First-principles data

| formula | space group | system | method | remark | result | measured |
|---|---|---|---|---|---|---|
| calcium cobalt arsenide CaCo2As2 | - | film, in (101) orientation,, thickness ≈ 7 Å, indices referred to the ordered cell, Si substituted for the outermost As | PBEsol | - | density of states within about 0.2 eV of the Fermi energy 0.758 states/eV per atom | - |
| intermetallic Au3AgIn(11-20) surface | P3m1, trigonal | 4.6 Å thin film | PET-OMat-S (machine-learned potential) | - | surface energy per unit area 0.63 J/m^2 | - |
| Ga2TeSe | R3m, rhombohedral | two-dimensional (2D) nanosheet, 2-layer stack | r2SCAN+D3(BJ)-ATM | - | theoretical energy band gap 1.37 eV | GaTe0.5Se0.5 (alloy, monoclinic, C2/m): band gap 1.8 eV (nanostructure, photoluminescence) |
| AuAlAsBr | Cc | - | PBEsol | - | theoretical energy band gap 1.37 eV | - |
| intermetallic BaSrGa3Al(11-20) surface | P3m1, trigonal | 4.4 Å thin film | LDA | - | work function 2.69 eV | - |
| MoSSe | Cm, monoclinic | two-dimensional (2D) nanosheet, 4-layer stack | LDA | doubtful | EA 4.48 eV | - |
| Fe6PtPd | P4/mmm | Ru substituting for Fe (next to 8 Fe and 4 Pt), 4.17% Ru | PBEsol | - | lattice parameter a 3.688 Å; unit-cell edge length c 7.293 Å; average distance from the dopant site to its 12 nearest neighbors 2.597 Å; volume change per atom 0.171 % | - |
| copper indium aluminum oxide Cu2InAlO4 | C2/m, monoclinic | - | PBEsol | - | volume per atom 11.7 Å³/atom | - |
| HfZrCN | P3m1, trigonal | substitutional Na on the Hf site, 1-in-9 replacement | r2SCAN | - | density of states within about 0.4 eV of the Fermi energy 0.272 states/eV per atom | - |
| cuprite (Cu2O) | - | (111) surface plane, 7.4 Å thin film | PBEsol | - | average nearest-neighbor distance 1.831 Å; z_max − z_min of the slab's atomic positions 6.151 Å; shortest nearest-neighbor distance 1.814 Å | - |
| molybdenum arsenide Mo5As4 | I4/m, tetragonal | (110) surface plane, 6.8 Å thin film | PBE | - | work function 4.19 eV | - |
| α-ZrSi(100) surface | - | 3.5 Å thin film | r2SCAN | - | work function 2.93 eV | - |
| nickel platinum arsenide NiPtAs4 | P21/c, monoclinic | - | PBEsol | - | volume per atom 16.7 Å³/atom | - |
| Ti4Cr2CN | P-3m1, trigonal | neutral vacant N site, 32 atoms per supercell, pure elements as reference | PBE | - | energy of formation 3.55 eV | - |
| AlGaP2O8 | C2, monoclinic | - | MACE-MPA-0 (machine-learned potential) | - | formation energy from the elements -2.58 eV atom⁻¹ | - |
| δ′-Ti2N | I41/amd | (001) surface, 6.6 Å film | PBE | - | density of states within about 0.2 eV of the Fermi energy 0.693 states/eV per atom | - |